At the PET-MAD, on structures that it relaxed and DFT didn't level, a (110) slab of indium pyrosilicate in C2/m (remark: on (110), with the saddle 0.75 eV below the gas) shows a MLIP activation barrier Ea for H2O dissociation from the gas phase at MLIP-optimized geometries of 0.00 eV.

According to r2SCAN, Ti4CuN2 in Cmcm has a magnetic moment of 0.00 Bohr magnetons per atom.

According to r2SCAN+rVV10, Hg3ZnTe4 in I-42m has a heat of formation of -0.25 eV/atom.

At the HSE06 level, NaAu(SeO3)2 in P-1 shows an average volume per atom of 19.2 Å³/atom.

According to r2SCAN+rVV10, TaSe3 in P21/m has a modulus of rigidity of 27 GPa and a tensile modulus of 69 GPa.

According to r2SCAN, a (10-13) slab of Sc3As2S in P-3m1 has a work function of 3.57 eV.

At the r2SCANh level, Mg16Sn7Ge8SiP32 in I-4 shows an average volume per atom of 23.1 Å³/atom.

According to rev-vdW-DF2, Pt11PS24 in R-3 has a magnetic moment of 0.00 Bohr magnetons per atom.

According to r2SCAN+U, Ca8WMo15O32 in C2 has a modulus of rigidity of 23 GPa and a tensile modulus of 65 GPa.

At the r2SCAN level, the (114) surface of Pd4InSb in Pnma shows an E_surf of 1.01 J/m².

At the r2SCAN level, a (301) slab of Cu3Ir4O12 in Im-3 shows an E_surf of 1.32 J/m².

According to HSE06, Pb16Ti15WO48 in I4mm has a calculated band gap Eg of 0.00 eV.

At the r2SCAN level, Ca3MoO6 in P21/c shows a bulk modulus of 130 GPa.

According to r2SCAN, a (001) slab of ThSn2 in Cmcm has a work function of 3.79 eV.

At the r2SCAN+rVV10 level, TlLa5Se8 in I-4 shows a heat of formation of -2.16 eV/atom.

According to r2SCAN, a (114) slab of ZrVSn in I4/mmm has a work function of 4.08 eV.

According to r2SCANh, Ca7CdTi8Te8O48 in P312 has an average volume per atom of 12.7 Å³/atom.

At the r2SCAN level, a (131) slab of Ba5YO6 in C2/m shows an E_surf of 0.38 J/m².

At the r2SCAN level, ZrFe3 in P63/mmc shows a maximum on-site magnetic moment of 2.68 μB, a volume magnetization μ0M of 1.23 T, a magnitude of the spin polarisation of the Fermi-level density of states of 3 % and an energy of the lowest non-ferromagnetic order relative to the ferromagnetic state of 195 meV per magnetic atom.

At the HSEsol level, Rb8Na16Sb8Se31S in Cm shows a heat of formation of -0.88 eV/atom.

According to r2SCAN, the (100) surface of Cu2HgSiTe2S2 in C2 has an ionization potential of 4.82 eV.

At the r2SCAN+rVV10 level, RbSr2As5 in Cmc21 shows a crystal density of 4.73 g/cc, a formation energy ΔEcp relative to the most competing phases of 24 meV per atom and a cohesive energy (E_coh) of 3.35 eV/atom.

At the r2SCAN level, SrSiN2 in P21/c shows a magnetic moment of 0.00 Bohr magnetons per atom.

According to r2SCAN+U, Mn4Ta2O9 in P-3c1 has a bulk modulus of 159 GPa. In experiments on it, the bulk modulus is 153.3 GPa (powder, high-pressure synchrotron XRD).